## rock-salt lead monosulfide
DFT (r2SCAN) results
modulus of rigidity (Hill average): 31.58 GPa
modulus of elasticity (Hill average): 80.04 GPa
elastic modulus C11: 135.4 GPa
elastic modulus C12: 18.27 GPa
elastic modulus C44: 20.35 GPa
Poisson's ratio (Hill): 0.267
measured: shear modulus = 32.6 GPa (galena), Young's modulus = 83.3 GPa (galena), C11 = 127 GPa (rock salt, 300 K), C12 = 28.9 GPa (galena, 298 K), C44 = 23 GPa (300 K), Poisson's ratio = 0.27 (cubic, polycrystal, 293 K)

## ScAlO3 (scandium orthoaluminate) in R3m, No. 160
SevenNet-l3i5+D3(BJ) (machine-learned potential) results
volume per atom: 10.4 Å³/atom
measured: ScAlO3 (Pnma): volume = 9.30 Å³/atom (293 K, diffraction)